When GeSi2 (space group I-4m2) is calculated with DFT-PBE, the lowest optical phonon at the zone centre (negative if imaginary) is 97.42 cm⁻¹.
When Al2Ga2O8Si (space group C2/m) (biaxial ε∥ = -1.6%, (001) plane) is calculated with DFT-PBE, the electron effective mass is 0.38 m_e.
When RbAg4In6 (space group P-6m2) is calculated with DFT (r2SCAN), the volume is 24.3 Å³/atom.
We ran DFT (r2SCAN) on ordered Ge0.75Si1.25C (space group Pm) (biaxial ε∥ = +2.4%, (100) plane) and found that its lattice constant a is 4.769 Å, its lattice constant b is 3.072 Å, its lattice constant c is 11.45 Å, its density is 4.025 g/cm³, its mean distance to the nearest neighbour is 1.951 Å and its shortest distance from Si to its first shell of neighbours is 1.857 Å.
We ran revPBE on rhombohedral BaO3Ti (space group R3m) (biaxial ε∥ = +1%, (0001) plane) and found that its theoretical band gap is 2.85 eV. When unstrained BaO3Ti (tetragonal, P4mm) is measured, the band gap is 3.3 eV.
When Si2Ti (space group Fm-3m) is calculated with DFT (LDA), the density of states within about 0.2 eV of the Fermi level is 1.135 states/eV per atom, the mean Fermi velocity is 3.525 10⁵ m/s and the largest spin moment on one atom is 0.000 μB.
We ran DFT-PBE on ScInN2 (space group C2/m) (+1.6% biaxial strain in the (001) plane) and found that its volume is 12.6 Å³/atom.
We ran HSE06@PBE on wurtzite GaP (space group P6_3mc) (biaxial ε∥ = +1.5%, (0001) plane) and found that its theoretical band gap is 1.75 eV. In the lab, GaP (P63mc) shows a band gap of 2.19 eV (nanostructure, film, 10 K, photoluminescence excitation).
When ordered W0.25Mo0.75N (space group C2/m) (uniaxial ε_[010] = +3%, ε⊥ = 0) is calculated with DFT-PBEsol, the theoretical band gap is 0.00 eV.
When zinc-blende Si0.5Ge0.5 is calculated with HSE06@PBE, the theoretical band gap is 1.08 eV. Experiment gives Si0.5Ge0.5 (alloy, amorphous) an optical gap of 1.43 eV (film, hydrogenated a-Si,Ge:H, about 50 at.% Ge, magnetron sputtered, Tauc plot).
We ran PET-OMat-S (machine-learned potential) on CoMn3N (space group R3m) and found that its formation energy is 0.09 eV/atom.
We ran DFT-PBEsol on ordered Zr0.5Ti0.5Cu (space group P4mm) (biaxial ε∥ = +1%, (001) plane) and found that its strain normal to the (001) plane is -1.587 %.
When ordered Cd0.5Hg0.5Br2 (space group P-4m2) (biaxial ε∥ = -0.75%, (001) plane) is calculated with PET-MAD-S 1.6+D3(BJ) (machine-learned potential), the energy relative to the unstrained cell is 0.282 meV/atom and the mean in-plane stress, positive in tension is -0.183 GPa.
We ran PBE+U on HfO4Si (space group Cmmm) and found that its electron effective mass is 0.52 m_e.
We ran DFT (r2SCAN) on ordered MnSi0.5Ge0.5 (space group P2_1) and found that its density of states within about 0.2 eV of the Fermi level is 0.298 states/eV per atom, its spin polarisation near the Fermi level is -47.16 % and its largest spin moment on one atom is 2.286 μB.
We ran GW (G0W0 from PBEsol) on Li2S (space group Fm-3m) (in the Li2Se lattice) and found that its theoretical smallest direct gap is 5.156 eV.
When O3SiZn (space group Ibam) (uniaxial strain ε = -1% along [010]) is calculated with HSE06@PBE, the theoretical smallest direct gap is 5.590 eV.
We ran DFT (r2SCAN) on Au2In (space group I4/mmm) and found that its formation energy is -0.18 eV/atom.
We ran HSE06@PBE on CdZn3S2Te2 (space group Cmm2) and found that its theoretical band gap is 1.50 eV.
We ran revPBE on Al2Ga4N8SbY (space group I-4m2) and found that its density of states within about 0.4 eV of the Fermi level is 0.127 states/eV per atom.
When Cd4SSe2Te (space group Pm) (uniaxial strain ε = +0.75% along [010]) is calculated with DFT-PBE (remark: doubtful: the gap is so narrow that the bands may be inverted), the hole mass (harmonic mean over directions) is 0.145 m_e.
When LaMnAl4 (space group Pmma) is calculated with DFT-PBE, the largest spin moment on one atom is 1.730 μB.
We ran DFT-PBEsol on Ni4InGe (space group P-6m2) and found that its volume is 12.4 Å³/atom.
We ran DFT-PBEsol on O6SnSr2Ti (space group P4/mmm) (P4/mmm-type order, 67% pairs of dissimilar atoms) and found that its energy relative to the Fm-3m order is 7.993 meV/atom.
We ran MACE-MPA-0 (machine-learned potential) on a sheet of IrO2 (+1% biaxial strain in its plane) and found that its energy relative to the unstrained cell is 2.598 meV/atom and its mean in-plane stress, positive in tension is 1.440 N/m.
We ran DFT-PBE on Be8NiZn4 (space group I4/mmm) and found that its lattice constant a is 7.763 Å and its lattice constant c is 4.541 Å.
We ran DFT (LDA) on HgNa2O2 (space group I4/mmm) (shear strain of +1.2% between the [100] and [001] directions) (remark: doubtful) and found that its lowest optical phonon at the zone centre (negative if imaginary) is 103.9 cm⁻¹.
We ran PET-OMat-S (machine-learned potential) on Zr2Ni (space group I4/mcm) (+2.4% biaxial strain in the (001) plane) and found that its energy relative to the unstrained cell is 11.75 meV/atom and its mean in-plane stress, positive in tension is 4.181 GPa.
When FeScTe3 (space group Pm-3m) is calculated with DFT-PBE, the density of states within about 0.2 eV of the Fermi level is 1.530 states/eV per atom, the spin polarisation near the Fermi level is -51.59 % and the largest spin moment on one atom is 2.132 μB.
When Al2Ga3N6Sc (space group P3m1) (pressure: 2 GPa) is calculated with HSE03, the theoretical band gap is 3.57 eV.
We ran rev-vdW-DF2 on 1T-PtTe2 and found that its volume is 25.1 Å³/atom. Measurements on PtTe2 (P-3m1) find a volume of 24.43 Å³/atom (diffraction).
We ran DFT (LDA) on Sn2GeSe3 (space group P-3m1) and found that its volume is 23.9 Å³/atom.